Relaxed structures from a DFT study of vanadium (V, which isn't a vacancy) on Pb's site in Pb2ZrTiO6 (R3m)

They can include metastable forms and reference structures, such as a clean host or a free molecule. Learned potentials proposed many of the starting structures, and made any amorphous part.

A periodic cell (O36Pb11Ti6VZr6, charge +3), relaxed in r2SCAN with forces of up to 0.15 eV/Å left:
60
Lattice="5.7339 -6.621 -4.7477 -2.867 8.2762 -4.7477 5.7339 6.621 4.7477" pbc="T T T"
O 4.102 2.349 -7.7
Ti 2.865 1.766 -6.129
O 4.293 0.781 -5.403
O 4.231 5.79 -5.252
O 7.069 5.625 -5.215
O 1.383 5.658 -5.22
O 5.752 -1.856 -5.091
O 2.784 3.21 -5.087
Pb 0.129 3.403 -4.859
Pb 5.839 3.364 -4.908
V 5.753 -5.635 -4.375
Zr 5.65 0.036 -3.925
Zr 2.922 4.939 -3.811
O 7.354 8.947 -2.955
O 5.901 1.815 -2.89
O 2.774 6.751 -2.891
O 7.17 -0.867 -2.812
O 4.292 -0.913 -2.722
O 1.367 4.123 -2.686
O 4.449 4.193 -2.718
O 7.162 4.386 -2.692
O 4.132 9.106 -2.727
Pb 0.203 6.757 -2.581
O 1.317 8.992 -2.558
Pb 5.826 -2.947 -2.53
Pb 8.427 1.48 -2.466
Pb 5.759 6.428 -2.486
Pb 2.617 1.42 -2.402
Ti -0.051 3.402 -1.58
Ti 5.706 3.29 -1.477
Ti 2.906 8.192 -1.505
Ti 2.912 -1.667 -1.426
Ti 8.679 -1.687 -1.448
O 7.239 7.311 -0.689
O 7.262 2.491 -0.557
O 4.271 7.299 -0.553
O 8.39 -0.069 -0.496
O 4.378 2.442 -0.456
O 1.467 7.209 -0.54
O 4.361 12.217 -0.516
O 3.008 -0.1 -0.437
O 1.301 2.148 -0.412
O 10.232 2.166 -0.377
O 5.84 4.875 -0.385
O 2.737 9.704 -0.266
Pb 5.836 -0.133 -0.199
Pb 8.42 4.892 -0.138
Pb 2.753 5.046 -0.054
Zr 2.896 11.381 0.719
Zr 8.51 1.599 0.904
Zr 3.009 1.679 0.914
Zr 5.663 6.63 0.909
O 5.873 8.407 1.813
O 8.518 3.361 1.881
O 4.169 5.699 1.928
O 7.276 5.763 1.915
O 2.726 3.367 1.964
O 4.329 10.731 2.083
Pb 5.933 3.557 2.164
O 5.729 6.278 4.245

A periodic cell (O36Pb11Ti6VZr6, charge +1, atomic moments summing to 1.8 μB), relaxed in r2SCAN with forces of up to 0.31 eV/Å left:
60
Lattice="5.7339 -6.621 -4.7477 -2.867 8.2762 -4.7477 5.7339 6.621 4.7477" pbc="T T T"
O 4.162 2.366 -7.771
Ti 2.86 1.681 -6.278
O 4.341 0.82 -5.357
O 5.814 -1.654 -5.314
O 2.947 3.278 -5.327
O 7.072 5.732 -5.253
O 4.261 5.807 -5.324
O 1.33 5.798 -5.229
Pb 5.69 3.347 -4.812
V -2.007 7.76 -4.45
Zr 5.686 0.032 -3.901
Zr 8.575 4.887 -3.896
Zr 2.888 5.013 -3.918
O 8.709 6.75 -2.99
O 7.185 -0.923 -2.883
O 5.837 1.746 -2.869
O 4.367 4.02 -2.88
O 1.415 4.059 -2.877
O 4.218 9.025 -2.912
O 4.184 -0.886 -2.82
O 7.119 4.087 -2.784
O 2.898 6.689 -2.811
O 1.498 9.023 -2.815
O 7.141 8.946 -2.721
Pb 5.972 -3.199 -2.549
Pb 2.725 1.849 -2.504
Pb 5.725 6.757 -2.466
Pb 8.445 1.649 -2.43
Pb 0.171 6.514 -2.423
Ti 2.953 -1.697 -1.61
Ti 8.674 -1.638 -1.482
Ti -0.029 3.266 -1.482
Ti 5.715 3.333 -1.499
Ti 2.885 8.303 -1.527
O 8.47 0.009 -0.553
O 4.312 2.391 -0.572
O 1.473 2.571 -0.559
O 7.272 7.298 -0.558
O 4.377 7.499 -0.575
O 2.978 9.963 -0.582
O 2.576 -0.048 -0.479
O 7.135 2.465 -0.52
O 10.036 2.527 -0.503
O 5.716 4.927 -0.525
O 1.523 7.424 -0.508
O 4.15 12.651 -0.506
Pb 8.446 5.114 -0.165
Pb 5.898 0.089 -0.1
Pb 2.739 5.01 -0.092
Pb 5.742 9.933 -0.049
Zr 2.953 1.673 0.847
Zr 8.718 1.65 0.879
Zr 5.673 6.622 0.893
O 7.199 5.664 1.823
O 2.727 3.365 1.918
O 4.187 5.712 1.92
O 5.809 8.378 1.893
O 4.421 10.735 1.877
O 8.436 3.334 2.043
Pb 5.872 3.379 2.225

A periodic cell (O36Pb11Ti6VZr6, charge -1), relaxed in r2SCAN with forces of up to 0.12 eV/Å left:
60
Lattice="5.7339 -6.621 -4.7477 -2.867 8.2762 -4.7477 5.7339 6.621 4.7477" pbc="T T T"
O 4.106 2.392 -7.746
Ti 2.862 1.693 -6.28
O 4.354 0.791 -5.405
O 2.934 3.246 -5.261
O 7.018 5.67 -5.272
O 4.238 5.802 -5.334
O 5.768 -1.743 -5.219
O 1.349 5.786 -5.244
Pb 5.707 3.383 -4.794
V -1.683 7.606 -4.406
Zr 5.679 0.055 -3.92
Zr 8.576 4.937 -3.894
Zr 2.871 5.011 -3.921
O 8.606 6.788 -3.017
O 4.232 -0.927 -2.891
O 7.142 -0.911 -2.853
O 1.415 4.044 -2.864
O 4.358 4.066 -2.876
O 2.919 6.743 -2.854
O 4.138 9.16 -2.938
O 5.722 1.75 -2.847
O 7.073 4.091 -2.843
O 1.438 9.061 -2.766
O 7.062 9.003 -2.606
Pb 5.788 -3.039 -2.546
Pb 2.817 1.868 -2.488
Pb 0.148 6.486 -2.49
Pb 8.552 1.562 -2.438
Pb 5.817 6.695 -2.423
Ti 8.66 -1.682 -1.512
Ti 2.827 -1.628 -1.522
Ti -0.014 3.273 -1.484
Ti 5.731 3.323 -1.484
Ti 2.886 8.25 -1.495
O 8.444 -0.006 -0.551
O 2.791 0.09 -0.552
O 7.126 2.469 -0.555
O 10.013 2.471 -0.572
O 1.487 2.566 -0.595
O 4.419 7.526 -0.613
O 2.949 9.938 -0.566
O 4.149 12.471 -0.563
O 4.301 2.522 -0.522
O 5.722 4.966 -0.53
O 7.271 7.312 -0.536
O 1.584 7.444 -0.427
Pb 5.888 0.071 -0.097
Pb 2.753 4.943 -0.059
Pb 5.733 9.912 -0.064
Pb 8.561 4.994 -0.048
Zr 8.734 1.619 0.865
Zr 2.871 1.651 0.865
Zr 5.716 6.6 0.906
O 5.724 8.403 1.837
O 2.751 3.438 1.875
O 8.481 3.373 1.866
O 7.237 5.743 1.88
O 4.131 5.818 1.911
O 4.429 10.823 1.895
Pb 5.904 3.114 2.183

A periodic cell (O36Pb11Ti6VZr6, charge -1, atomic moments summing to 3.6 μB), relaxed in r2SCAN with forces of up to 0.21 eV/Å left:
60
Lattice="5.7339 -6.621 -4.7477 -2.867 8.2762 -4.7477 5.7339 6.621 4.7477" pbc="T T T"
O 3.085 0.22 -7.795
O 1.766 2.493 -7.769
O 4.394 2.484 -7.406
Ti 2.854 1.667 -6.24
O 4.248 0.712 -5.303
O 7.069 5.705 -5.274
O 4.242 5.798 -5.341
O 5.741 -1.714 -5.205
O 2.885 3.262 -5.212
O 1.34 5.759 -5.204
Pb 5.698 3.393 -4.829
V -2.344 8.544 -4.325
Zr 5.649 0.003 -3.877
Zr 2.804 4.945 -3.898
Zr 8.577 5.037 -3.95
O 5.731 1.796 -2.915
O 4.494 4.224 -2.914
O -1.226 4.25 -2.919
O 2.968 6.728 -2.878
O 7.191 -0.846 -2.846
O 7.212 4.091 -2.781
O 1.608 9.124 -2.849
O 4.324 9.101 -2.821
O 4.22 -0.861 -2.718
O 1.542 3.99 -2.636
Pb 5.895 -3.196 -2.507
Pb 2.602 1.688 -2.47
Pb 8.45 1.716 -2.505
Pb 5.588 6.526 -2.462
Pb -0.153 6.59 -2.497
Ti 8.675 -1.652 -1.543
Ti 2.845 -1.641 -1.488
Ti -0.051 3.281 -1.521
Ti 5.693 3.288 -1.537
Ti 2.826 8.241 -1.512
O 9.838 2.594 -0.671
O 4.3 12.228 -0.672
O 4.165 2.503 -0.64
O 4.287 7.384 -0.565
O 7.164 7.429 -0.611
O 8.491 -0.015 -0.546
O 7.043 2.402 -0.521
O 5.728 4.95 -0.538
O 1.452 7.421 -0.538
O 2.956 9.876 -0.493
O 2.553 -0.122 -0.358
O 1.177 2.17 -0.435
Pb 5.978 -0.029 -0.086
Pb 8.549 4.928 -0.065
Pb 2.755 5.069 -0.082
Pb 5.574 9.939 -0.125
Zr 8.754 1.598 0.815
Zr 2.976 1.679 0.873
Zr 5.7 6.596 0.861
O 2.746 3.442 1.834
O 8.548 3.396 1.817
O 5.721 8.399 1.815
O 4.177 5.771 1.917
O 7.236 5.769 1.897
Pb 6.021 3.15 2.16

A periodic cell (O36Pb11Ti6VZr6, charge -3), relaxed in r2SCAN with forces of up to 0.21 eV/Å left:
60
Lattice="5.7339 -6.621 -4.7477 -2.867 8.2762 -4.7477 5.7339 6.621 4.7477" pbc="T T T"
O 3.983 2.631 -7.648
Ti 2.902 1.681 -6.387
O 4.33 0.779 -5.385
O 4.185 5.816 -5.349
O 6.981 5.648 -5.245
O 1.288 5.724 -5.215
O 5.86 -1.837 -5.059
O 2.78 3.236 -5.132
Pb 0.279 3.206 -5.024
Pb 5.868 3.43 -4.805
V -1.661 7.614 -4.199
Zr 5.654 0.028 -3.951
Zr 2.889 4.966 -3.913
Zr 8.738 4.99 -3.922
O 4.115 9.19 -2.953
O 4.254 -0.934 -2.852
O 7.184 4.029 -2.909
O 4.456 4.149 -2.86
O 2.914 6.781 -2.872
O 8.471 6.814 -2.937
O 7.186 -0.815 -2.829
O 5.768 1.732 -2.836
O 1.481 4.055 -2.764
O -1.275 4.196 -2.741
O 1.447 9.143 -2.699
Pb 5.846 -3.098 -2.603
Pb 8.343 1.609 -2.551
Pb 2.61 1.711 -2.58
O 6.982 9.085 -2.566
Pb 0.175 6.511 -2.525
Pb 5.865 6.675 -2.426
Ti 2.817 -1.658 -1.552
Ti 8.665 -1.68 -1.533
Ti -0.043 3.257 -1.516
Ti 5.674 3.298 -1.511
Ti 2.888 8.287 -1.5
O 4.062 12.595 -0.698
O 1.533 2.506 -0.605
O 7.163 2.458 -0.601
O 4.412 7.521 -0.604
O 2.989 9.994 -0.572
O 2.781 -0.017 -0.538
O 8.424 -0.049 -0.495
O 10.073 2.431 -0.527
O 4.344 2.524 -0.479
O 5.828 4.952 -0.531
O 7.19 7.368 -0.509
O 1.605 7.553 -0.349
Pb 5.923 -0.018 -0.113
Pb 2.627 4.816 -0.137
Pb 8.456 5.037 -0.088
Zr 2.83 1.568 0.847
Zr 8.708 1.636 0.794
Zr 5.654 6.597 0.884
O 8.43 3.388 1.836
O 7.295 5.832 1.808
O 2.68 3.451 1.858
O 5.852 8.377 1.863
O 4.188 5.765 1.976
Pb 5.847 3.096 2.141

A periodic cell (O36Pb11Ti6VZr6, charge -3, atomic moments summing to 1.7 μB), relaxed in r2SCAN with forces of up to 0.13 eV/Å left:
60
Lattice="5.7339 -6.621 -4.7477 -2.867 8.2762 -4.7477 5.7339 6.621 4.7477" pbc="T T T"
O 4.074 2.616 -7.628
Ti 2.921 1.663 -6.389
O 4.272 0.788 -5.345
O 6.981 5.637 -5.257
O 1.337 5.764 -5.26
O 4.178 5.853 -5.339
O 2.78 3.286 -5.189
O 5.834 -1.898 -5.022
Pb 0.313 3.155 -5.01
Pb 5.852 3.395 -4.816
V -1.644 7.613 -4.196
Zr 5.671 0.022 -3.97
Zr 2.897 4.95 -3.906
Zr 8.701 4.948 -3.901
O 4.239 -0.91 -2.884
O 7.158 3.988 -2.931
O 4.442 4.156 -2.854
O 2.802 6.775 -2.865
O 8.412 6.753 -2.911
O 4.13 9.167 -2.942
O 7.21 -0.778 -2.847
O 5.738 1.727 -2.837
O 1.398 4.151 -2.79
O -1.322 4.232 -2.695
O 1.436 9.148 -2.721
Pb 5.837 -3.165 -2.575
Pb 8.336 1.569 -2.554
O 7.03 9.078 -2.608
Pb 2.636 1.599 -2.54
Pb 0.187 6.492 -2.457
Pb 5.898 6.691 -2.453
Ti 2.876 -1.661 -1.539
Ti 8.66 -1.676 -1.53
Ti -0.047 3.249 -1.505
Ti 5.687 3.301 -1.513
Ti 2.9 8.3 -1.499
O 2.798 0.079 -0.608
O 1.547 2.533 -0.636
O 7.162 2.458 -0.602
O 5.854 4.967 -0.563
O 4.376 7.499 -0.6
O 2.977 10.009 -0.581
O 4.133 12.535 -0.622
O 8.436 -0.052 -0.497
O 10.057 2.401 -0.547
O 4.346 2.567 -0.469
O 7.149 7.434 -0.515
O 1.581 7.625 -0.354
Pb 2.624 4.832 -0.15
Pb 5.901 -0.043 -0.107
Pb 8.481 5.018 -0.071
Zr 2.883 1.635 0.837
Zr 8.705 1.626 0.788
Zr 5.654 6.591 0.874
O 8.442 3.391 1.83
O 2.655 3.464 1.848
O 7.281 5.824 1.82
O 5.837 8.372 1.859
O 4.198 5.749 1.966
Pb 5.905 3.141 2.189

A periodic cell (O36Pb11Ti6VZr6, charge -2, atomic moments summing to 2.5 μB), relaxed in r2SCAN with forces of up to 0.13 eV/Å left:
60
Lattice="5.7339 -6.621 -4.7477 -2.867 8.2762 -4.7477 5.7339 6.621 4.7477" pbc="T T T"
O 4.111 2.57 -7.596
Ti 2.917 1.66 -6.369
O 4.24 5.785 -5.354
O 5.785 -1.69 -5.274
O 4.27 0.818 -5.315
O 1.376 5.792 -5.282
O 2.737 3.282 -5.217
O 7.025 5.703 -5.234
Pb 0.278 3.268 -4.937
Pb 5.862 3.363 -4.83
V -1.691 7.589 -4.198
Zr 5.665 0.039 -3.933
Zr 2.947 4.949 -3.928
Zr 8.654 4.927 -3.896
O 4.211 -0.917 -2.905
O 7.163 -0.913 -2.888
O 0.138 1.778 -2.866
O 7.096 4.039 -2.88
O 4.399 4.056 -2.862
O 1.364 4.173 -2.866
O 2.842 6.738 -2.883
O 4.132 9.145 -2.907
O 5.816 1.721 -2.843
O 8.468 6.703 -2.844
O 1.45 9.06 -2.831
O 7.034 9.005 -2.637
Pb 5.848 -3.124 -2.53
Pb 8.399 1.639 -2.468
Pb 2.71 1.708 -2.471
Pb 0.32 6.454 -2.496
Pb 5.915 6.721 -2.444
Ti 2.859 -1.662 -1.553
Ti 8.679 -1.661 -1.511
Ti -0.052 3.278 -1.514
Ti 5.702 3.334 -1.5
Ti 2.91 8.29 -1.521
O 2.753 0.074 -0.593
O 7.158 2.479 -0.569
O 1.515 2.618 -0.593
O 4.337 7.509 -0.574
O 2.811 9.939 -0.566
O 4.18 12.457 -0.574
O 8.429 -0.008 -0.549
O 4.336 2.491 -0.526
O 10.061 2.467 -0.526
O 5.749 4.949 -0.528
O 7.164 7.356 -0.506
O 1.493 7.452 -0.52
Pb 5.825 0.052 -0.069
Pb 2.724 4.918 -0.06
Pb 8.504 5.093 -0.097
Zr 8.704 1.633 0.825
Zr 2.865 1.655 0.839
Zr 5.682 6.634 0.891
O 7.225 5.729 1.841
O 2.786 3.44 1.875
O 8.461 3.356 1.884
O 4.166 5.789 1.937
O 4.371 10.715 1.957
Pb 5.92 3.217 2.191

A periodic cell (O36Pb11Ti6VZr6, atomic moments summing to 2.6 μB), relaxed in r2SCAN with forces of up to 0.25 eV/Å left:
60
Lattice="5.7339 -6.621 -4.7477 -2.867 8.2762 -4.7477 5.7339 6.621 4.7477" pbc="T T T"
O 4.108 2.517 -7.675
Ti 2.875 1.704 -6.284
O 4.357 0.834 -5.355
O 5.791 -1.651 -5.321
O 2.908 3.27 -5.269
O 7.065 5.721 -5.252
O 1.35 5.79 -5.265
O 4.263 5.784 -5.336
Pb 0.019 3.327 -4.803
Pb 5.705 3.33 -4.809
V -1.955 7.734 -4.436
Zr 5.668 0.021 -3.885
Zr 8.58 4.915 -3.9
Zr 2.892 5.007 -3.915
O 4.175 -0.9 -2.857
O 7.175 -0.917 -2.879
O 5.825 1.731 -2.853
O 4.381 4.03 -2.878
O 1.41 4.084 -2.868
O 8.671 6.732 -2.932
O 4.176 9.076 -2.922
O 7.12 4.072 -2.813
O 2.886 6.706 -2.836
O 1.454 9.03 -2.796
O 7.092 8.966 -2.665
Pb 5.953 -3.224 -2.543
Pb 8.417 1.65 -2.456
Pb 2.724 1.84 -2.507
Pb 0.181 6.529 -2.421
Pb 5.778 6.764 -2.431
Ti 2.919 -1.695 -1.586
Ti 8.684 -1.647 -1.491
Ti -0.036 3.268 -1.493
Ti 5.707 3.331 -1.49
Ti 2.88 8.296 -1.526
O 1.487 2.582 -0.581
O 4.385 7.505 -0.588
O 2.924 9.929 -0.559
O 4.19 12.499 -0.597
O 2.674 -0.032 -0.521
O 8.465 -0.004 -0.547
O 4.311 2.441 -0.545
O 7.141 2.461 -0.547
O 10.044 2.508 -0.521
O 5.728 4.937 -0.527
O 7.272 7.306 -0.535
O 1.519 7.405 -0.519
Pb 5.881 0.088 -0.085
Pb 2.743 4.986 -0.07
Pb 8.469 5.088 -0.13
Zr 8.723 1.633 0.861
Zr 2.906 1.664 0.859
Zr 5.689 6.62 0.9
O 7.201 5.676 1.841
O 2.754 3.399 1.895
O 8.481 3.354 1.944
O 4.175 5.751 1.922
O 5.826 8.388 1.88
O 4.417 10.724 1.873
Pb 5.924 3.321 2.206

A periodic cell (O36Pb11Ti6VZr6, charge +2, atomic moments summing to 0.9 μB), relaxed in r2SCAN with forces of up to 0.17 eV/Å left:
60
Lattice="5.7339 -6.621 -4.7477 -2.867 8.2762 -4.7477 5.7339 6.621 4.7477" pbc="T T T"
O 4.144 2.317 -7.656
Ti 2.864 1.764 -6.141
O 4.288 0.718 -5.426
O 1.428 5.717 -5.254
O 4.271 5.733 -5.273
O 5.749 -1.801 -5.157
O 7.06 5.637 -5.204
O 2.818 3.204 -5.094
Pb 0.101 3.341 -4.803
Pb 5.763 3.443 -4.791
V 5.752 -5.692 -4.419
Zr 5.656 0.046 -3.911
Zr 2.892 4.955 -3.819
O 5.857 1.785 -2.863
O 2.873 6.729 -2.852
O 7.337 8.924 -2.9
O 4.246 -0.938 -2.81
O 7.138 -0.901 -2.83
O 4.443 4.148 -2.784
O 4.138 9.134 -2.766
O 1.367 4.112 -2.73
O 7.144 4.3 -2.745
O 1.397 8.949 -2.696
Pb 5.827 -2.95 -2.497
Pb 0.165 6.745 -2.519
Pb 2.634 1.506 -2.382
Pb 8.437 1.502 -2.436
Pb 5.738 6.428 -2.423
Ti -0.058 3.377 -1.54
Ti 2.911 8.191 -1.488
Ti 2.899 -1.659 -1.437
Ti 8.686 -1.695 -1.441
Ti 5.702 3.273 -1.448
O 7.255 7.29 -0.665
O 2.984 -0.075 -0.498
O 8.381 -0.056 -0.515
O 1.324 2.246 -0.459
O 4.333 2.446 -0.472
O 7.19 2.468 -0.525
O 1.473 7.266 -0.544
O 4.313 7.374 -0.539
O 4.388 12.208 -0.529
O 10.178 2.248 -0.435
O 5.756 4.905 -0.442
O 2.795 9.763 -0.348
Pb 5.79 -0.04 -0.089
Pb 8.512 4.937 -0.074
Pb 2.765 4.993 -0.019
Zr 2.897 11.393 0.711
Zr 8.594 1.569 0.894
Zr 2.937 1.652 0.931
Zr 5.672 6.593 0.946
O 5.861 8.397 1.811
O 8.507 3.342 1.868
O 2.755 3.374 1.942
O 4.11 5.736 1.904
O 7.279 5.716 1.882
O 4.344 10.731 2.026
Pb 6.023 3.392 2.158
O 5.723 6.229 4.168

A periodic cell (O36Pb11Ti6VZr6, charge +3), relaxed in r2SCAN with forces of up to 0.32 eV/Å left:
60
Lattice="5.7339 -6.621 -4.7477 -2.867 8.2762 -4.7477 5.7339 6.621 4.7477" pbc="T T T"
O 4.057 2.624 -7.638
Ti 2.913 1.613 -6.273
O 4.402 0.984 -5.376
O 7.248 5.841 -5.361
O 1.53 5.994 -5.438
O 2.695 3.328 -5.318
O 5.616 -1.743 -5.158
O 4.373 5.763 -5.189
Pb 0.182 3.213 -4.965
Pb 5.802 3.262 -4.891
Pb 3.025 7.99 -4.897
Zr 8.6 5.025 -3.961
Zr 5.768 0.055 -3.947
Zr 2.914 4.842 -3.854
O 6.059 1.885 -2.993
O 3.071 -3.069 -2.945
O 1.145 4.272 -2.921
O 2.793 6.685 -2.887
O 8.626 6.744 -2.856
O 3.852 0.075 -2.796
O 6.986 4.411 -2.75
O 7.105 8.999 -2.819
O 4.181 9.151 -2.758
Pb 8.612 1.631 -2.657
O 4.27 3.954 -2.707
O 7.027 -0.868 -2.636
Pb 0.248 6.587 -2.553
Pb 5.832 6.812 -2.592
O 1.372 9.038 -2.598
Pb 5.675 -3.35 -2.519
O 9.839 4.064 -2.541
Ti 5.86 3.404 -1.662
V 3.157 1.169 -1.602
Ti -0.12 3.345 -1.647
Ti 2.769 -1.837 -1.55
Ti 8.534 -1.616 -1.527
Ti 2.938 8.342 -1.493
O 1.779 2.158 -1.132
O 4.34 2.027 -0.682
O 7.335 2.653 -0.615
O 4.294 7.331 -0.603
O 7.194 7.351 -0.556
O 8.567 -0.028 -0.452
O 1.517 7.244 -0.506
O 4.478 12.171 -0.47
O 2.836 -0.055 -0.4
O 10.287 2.327 -0.434
Pb 8.649 4.919 -0.447
O 5.562 4.758 -0.334
Pb 3.046 5.161 -0.272
O 2.742 9.755 -0.265
Pb 11.308 0.105 -0.131
Zr 8.553 1.699 0.821
Zr 5.8 6.658 0.87
Zr 2.863 1.674 1.133
O 5.577 8.456 1.749
O 2.89 3.472 1.874
O 4.13 5.816 1.862
Pb 5.582 3.612 2.068
O 7.05 5.673 2.145

A periodic cell (O36Pb11Ti6VZr6, charge +1, atomic moments summing to 1.7 μB), relaxed in r2SCAN:
60
Lattice="5.7339 -6.621 -4.7477 -2.867 8.2762 -4.7477 5.7339 6.621 4.7477" pbc="T T T"
O 4.321 2.35 -7.583
Ti 2.822 1.619 -6.238
O 4.295 0.791 -5.353
O 2.96 3.319 -5.31
O 1.467 5.846 -5.304
O 4.36 5.782 -5.292
O 7.204 5.8 -5.34
O 5.544 -1.682 -5.228
Pb 2.992 -1.65 -4.902
Pb 5.488 3.344 -4.87
Pb 3.017 8.15 -4.74
Zr 5.881 -0.02 -4.017
Zr 8.517 4.973 -3.9
Zr 2.778 4.892 -3.841
O 3.065 -3.146 -2.879
O 7.262 -0.891 -2.855
O 5.496 1.737 -2.925
O 4.419 4.196 -2.881
O 2.986 6.694 -2.882
O 8.632 6.711 -2.861
O 1.584 9.05 -2.909
O 7.339 9.142 -2.874
O 4.201 -0.592 -2.793
O 7.097 4.016 -2.804
O 1.282 4.125 -2.77
O 4.317 9.008 -2.809
Pb -0.204 6.681 -2.572
Pb 8.794 1.733 -2.5
Pb 5.504 6.635 -2.504
Pb 5.67 -3.347 -2.448
V 3.879 1.066 -2.008
Ti 2.791 -1.72 -1.508
Ti 8.578 -1.623 -1.51
Ti 0.08 3.283 -1.482
Ti 5.816 3.369 -1.547
Ti 2.855 8.334 -1.527
O 2.822 0.063 -0.658
O 4.228 2.352 -0.712
O 9.954 2.487 -0.597
O 1.456 7.432 -0.589
O 8.63 -0.017 -0.509
O 7.089 2.473 -0.5
O 5.62 4.902 -0.505
O 4.284 7.405 -0.541
O 7.177 7.442 -0.54
O 2.931 9.914 -0.548
O 4.374 12.385 -0.479
O 1.277 2.5 -0.361
Pb 3.038 5.054 -0.082
Pb 5.572 9.933 -0.024
Zr 2.841 1.659 0.863
Zr 8.609 1.69 0.862
Zr 5.835 6.648 0.896
O 3.021 3.394 1.864
O 7.211 5.609 1.907
O 4.254 5.751 1.876
O 5.62 8.373 1.927
O 4.298 10.694 1.871
Pb 5.559 3.41 2.211
Pb 5.706 6.694 4.683

A periodic cell (O36Pb11Ti6VZr6, charge -1), relaxed in r2SCAN with forces of up to 0.19 eV/Å left:
60
Lattice="5.7339 -6.621 -4.7477 -2.867 8.2762 -4.7477 5.7339 6.621 4.7477" pbc="T T T"
O 4.218 2.488 -7.598
Ti 2.858 1.631 -6.22
O 4.318 0.848 -5.355
O 5.647 -1.639 -5.336
O 2.852 3.342 -5.335
O 4.342 5.756 -5.293
O 7.146 5.756 -5.33
O 1.443 5.922 -5.244
Pb 5.759 3.493 -4.889
Pb 3.096 8.066 -4.823
Zr 5.752 -0.017 -3.97
Zr 2.83 4.878 -3.871
Zr 8.599 5.026 -3.901
O 7.095 4.086 -2.878
O 4.439 4.167 -2.895
O 8.623 6.745 -2.859
O 1.49 8.96 -2.88
O 7.287 9.099 -2.883
O 7.182 -0.891 -2.846
O 4.135 -0.725 -2.849
O 5.598 1.716 -2.828
O 1.28 4.104 -2.846
O 2.942 6.631 -2.794
O 4.244 9.092 -2.768
Pb 5.93 -3.436 -2.537
Pb 8.77 1.79 -2.523
Pb 5.59 6.506 -2.455
Pb 0.026 6.69 -2.484
V 3.968 1.02 -1.881
Ti 8.637 -1.635 -1.553
Ti 5.707 3.256 -1.572
Ti 2.931 -1.624 -1.547
Ti 0.054 3.303 -1.495
Ti 2.873 8.301 -1.52
O 8.596 -0.014 -0.555
O 2.737 0.081 -0.605
O 4.194 2.543 -0.583
O 9.942 2.518 -0.583
O 5.702 5.012 -0.584
O 1.431 7.403 -0.577
O 4.32 12.323 -0.58
O 7.109 2.535 -0.512
O 4.272 7.445 -0.518
O 7.175 7.471 -0.523
O 2.816 9.897 -0.532
O 1.25 2.52 -0.369
Pb 8.503 4.844 -0.135
Pb 2.932 5.021 -0.068
Pb 0.054 0.112 -0.026
Pb 5.662 9.941 -0.045
Zr 2.92 1.651 0.829
Zr 8.618 1.633 0.872
Zr 5.79 6.65 0.874
O 2.795 3.39 1.9
O 8.617 3.414 1.866
O 7.151 5.601 1.889
O 4.193 5.729 1.859
O 5.596 8.365 1.928
O 4.299 10.663 1.864
Pb 5.897 3.391 2.266

A periodic cell (O36Pb11Ti6VZr6, charge -1, atomic moments summing to 3.6 μB), relaxed in r2SCAN with forces of up to 0.19 eV/Å left:
60
Lattice="5.7339 -6.621 -4.7477 -2.867 8.2762 -4.7477 5.7339 6.621 4.7477" pbc="T T T"
O 4.347 2.342 -7.636
O 3.027 0.025 -7.521
Ti 2.825 1.627 -6.272
O 5.725 -1.593 -5.369
O 3.017 3.36 -5.354
O 4.398 0.929 -5.279
O 4.252 5.884 -5.325
O 7.115 5.836 -5.186
O 1.359 5.88 -5.163
Pb 5.581 3.212 -4.911
Zr 5.656 -0.022 -3.895
Zr 2.815 4.897 -3.907
Zr 8.569 4.952 -3.912
O 4.569 4.197 -3.002
O 4.213 -0.988 -2.877
O 7.22 -0.896 -2.896
O 5.824 1.743 -2.861
O 1.569 9.027 -2.913
O 4.312 8.982 -2.86
O 7.32 9.059 -2.879
O 3.023 6.633 -2.796
O 7.262 4.025 -2.727
O 0.292 1.634 -2.642
O 1.655 3.87 -2.642
Pb 5.885 -3.272 -2.5
Pb 8.334 1.678 -2.504
Pb 5.572 6.53 -2.504
Pb -0.163 6.677 -2.508
V 2.318 1.967 -1.963
Ti 5.633 3.297 -1.564
Ti 8.656 -1.656 -1.511
Ti 2.898 -1.594 -1.541
Ti -0.078 3.345 -1.538
Ti 2.849 8.248 -1.547
O 2.7 0.157 -0.766
O 4.056 2.579 -0.772
O 8.515 0.029 -0.584
O 9.929 2.588 -0.596
O 5.679 4.979 -0.587
O 3.046 9.991 -0.586
O 7.027 2.476 -0.458
O 7.272 7.409 -0.483
O 1.513 7.462 -0.492
O 4.409 7.566 -0.458
O 4.272 12.519 -0.548
O 1.28 2.528 -0.316
Pb 5.498 9.918 -0.317
Pb 8.434 4.924 -0.154
Pb 5.925 -0.096 -0.072
Pb 0.156 0.015 -0.084
Pb 2.798 5.03 -0.072
Zr 8.657 1.642 0.846
Zr 2.945 1.668 0.864
Zr 5.743 6.664 0.891
O 7.195 5.526 1.791
O 4.548 10.694 1.767
O 4.232 5.74 1.925
O 8.54 3.282 2.035
O 2.848 3.374 1.955
Pb 5.936 3.397 2.217
